1. ordered In0.75Ga0.25P(010) (space group Cm), film 10.2 angstroms in thickness: HSE06@PBE electron affinity 3.66 eV
2. bismuth oxychloride (BiOCl), free-standing 2D crystal: HSE06@PBE electron affinity 4.23 eV
3. ordered GeS0.5Te0.5(010) (space group Cm), film 6.0 angstroms in thickness: optB88-vdW electron affinity 4.43 eV
4. ordered NaCl0.6Br0.4(001) (space group C2/m), film 12.8 angstroms in thickness: DFT (PBEsol) electron affinity 2.10 eV
5. CuAlNCl (space group P3m1), (11-20) surface, 6.5 Å film: DFT (PBE) electron affinity 3.78 eV
6. GaInSSe (space group R3m), free-standing 2D crystal, 3 ML: r²SCAN+D3(BJ) (remark: doubtful) electron affinity 5.22 eV
7. galena (lead sulfide), (110) surface plane, film 12.5 angstroms in thickness: HSE06@PBE electron affinity 3.35 eV; vs experiment: PbS (Fm-3m): electron affinity 4.6 eV (300 K)
8. alpha-quartz SiO2 (space group P3221), (0001) surface, 7.3 Å film: HSE06@PBE electron affinity 4.17 eV; vs experiment: SiO2 (amorphous): electron affinity 0.9 eV (300 K, approximate)
9. ordered Sn0.5Ge0.5O2(010) (space group Cmmm), film 13.1 angstroms in thickness: DFT (PBEsol) electron affinity 6.50 eV
10. MgZnSe2 (space group R3m), (11-20) surface, 12.4 Å film: DFT (LDA) electron affinity 4.18 eV
11. B1 rubidium chloride(001), film 13.4 angstroms in thickness: DFT (PBE) electron affinity 1.31 eV; vs experiment: RbCl (Fm-3m): electron affinity 0.5 eV (film, photoelectric yield with synchrotron radiation)
12. Ga4AlP2As3 (space group R3m), (11-20) surface, 3.9 Å film: DFT (r2SCAN) electron affinity 3.64 eV
13. Al2GaInN4(100) (space group I-4), film 4.6 angstroms in thickness: DFT (PBE) electron affinity 4.08 eV
14. ordered Ga0.8Al0.2N(100) (space group I-4), film 3.5 angstroms in thickness: DFT (PBE) electron affinity 4.07 eV
15. zincblende boron arsenide(110), film 8.4 angstroms in thickness: DFT (r2SCAN) electron affinity 4.71 eV
16. Sn2SiGeSe2S6, free-standing 2D crystal: HSE06@PBE electron affinity 5.54 eV
17. ordered Mg0.5Hg0.5S(11-20) (space group R3m), film 4.1 angstroms in thickness: revPBE electron affinity 3.38 eV
18. chalcopyrite MgSiN2 (space group I-42d), (110) surface, 4.9 Å film: DFT (PBEsol) electron affinity 3.05 eV
19. ZnH2O2, sheet: DFT (r2SCAN) electron affinity 1.23 eV
20. wurtzite zinc sulfide(10-10) (space group P63mc), film 6.6 angstroms in thickness: DFT (PBEsol) electron affinity 3.59 eV; vs experiment: ZnS (phase not stated): electron affinity 3.82 eV (300 K)
21. ordered W0.5Mo0.5Se2 (space group C2/m), free-standing 2D crystal, 1L nanosheet: PBE+D3(BJ) electron affinity 3.65 eV
22. scrutinyite-type tin dioxide(001), film 5.2 angstroms in thickness: DFT (PBEsol) electron affinity 6.39 eV; vs experiment: SnO2 (phase not stated): electron affinity 4.3 eV (conduction band minimum relative to vacuum)
23. MgZn4S5 (space group I-4), (100) surface, 12.8 Å film: DFT (PBE) electron affinity 4.31 eV
24. ZrLiSiP(100) (space group P4/nmm), film 3.5 angstroms in thickness: DFT (PBE) electron affinity 3.36 eV
25. hafnium germanate (HfGeO4) (space group I-4m2), (100) surface plane, film 7.7 angstroms in thickness: DFT (PBE) electron affinity 4.05 eV
26. 3R-tungsten disulfide, free-standing 2D crystal, 3 ML: DFT (LDA) (remark: doubtful) electron affinity 4.17 eV
27. ordered Sb2S1.5Te1.5, neutral tellurium monovacancy (6-fold site) in a sheet, 20-atom host supercell: PBE+D3(BJ) electron affinity 4.51 eV
28. cubic cesium hexafluoroaluminate(110) (space group Fm-3m), film 6.5 angstroms in thickness: PBE0@PBE electron affinity 0.86 eV
29. Sn2HfS5Se (space group Cm), free-standing 2D crystal, 2 ML: HSE06@PBE (remark: doubtful) electron affinity 5.40 eV
30. lithium hydride (LiH) (space group Fm-3m), (110) surface plane, film 9.9 angstroms in thickness: PBE+D3 electron affinity 1.29 eV
31. monoclinic zirconia(100) (space group P21/c), film 5.1 angstroms in thickness: DFT (PBE) electron affinity 3.93 eV; vs experiment: ZrO2 (phase not stated): electron affinity 2.07 eV
32. gallium phosphide (GaP), (110) surface plane, film 17.3 angstroms in thickness: PBE0@PBE electron affinity 3.72 eV; vs experiment: electron affinity 3.74 eV ((110) face, photoemission ionisation energy less the band gap)